Calculated properties

At the DFT (PBEsol) level, hcp magnesium metal (space group P63/mmc, no. 194) (remark: doubtful) shows a resistivity at 300 K of 3.8 μΩ cm. Measurements on it find a resistivity of 4.35 μΩ cm (293 K, electrical conductivity).
At the DFT (PBEsol) level, VB (space group Cmcm) (on the lattice of MoB) shows a resistivity at 300 K of 16.1 μΩ cm. Experiment gives unstrained VB (CrB type, Cmcm) a resistivity of 35 μΩ cm.
According to DFT (PBEsol), Al3Pt2 (space group P-3m1, no. 164) (+1.5% biaxial strain in the (0001) plane) has a resistivity at 300 K of 6.6 μΩ cm.
At the DFT (r2SCAN) level, B2 HfRu (space group Pm-3m) shows a resistivity at 300 K of 5.5 μΩ cm.
At the DFT (PBEsol) level, γ-molybdenum monocarbide (space group P-6m2, no. 187) (at 10 GPa) shows a resistivity at 300 K of 6.8 μΩ cm. Measurements on MoC (fcc, Fm-3m) at ambient pressure find a resistivity of 49 μΩ cm.
According to DFT (PBEsol), AlB2-type yttrium diboride (-1% uniaxial strain along [11-20]) has a resistivity at 300 K of 12.7 μΩ cm. Experiment gives unstrained YB2 (P6/mmm) a resistivity of 39 μΩ cm (300 K).
At the DFT (r2SCAN) level, 3R-calcium digermanide (remark: doubtful) shows a resistivity at 300 K of 54.0 μΩ cm.
According to DFT (PBEsol), Rh2LaSi2 (space group I4/mmm, no. 139) has a resistivity at 300 K of 27.8 μΩ cm.
At the DFT (r2SCAN) level, CsCl-type YRh shows a resistivity at 300 K of 6.2 μΩ cm.
At the DFT (PBEsol) level, CsCl-type ZnY (+3% uniaxial strain along [001], other dimensions held) shows a resistivity at 300 K of 63.2 μΩ cm. Measurements on unstrained ZnY (β' (ordered beta-brass type), Pm-3m) find a resistivity of 30 μΩ cm (single crystal, 298 K, approximate value).
According to DFT (PBEsol), CuPt2 (space group P-3m1, no. 164) has a resistivity at 300 K of 6.3 μΩ cm.
According to DFT (PBEsol), hcp technetium has a resistivity at 300 K of 13.7 μΩ cm. Experimentally, it has a resistivity of 18.5 μΩ cm (hcp, 298 K).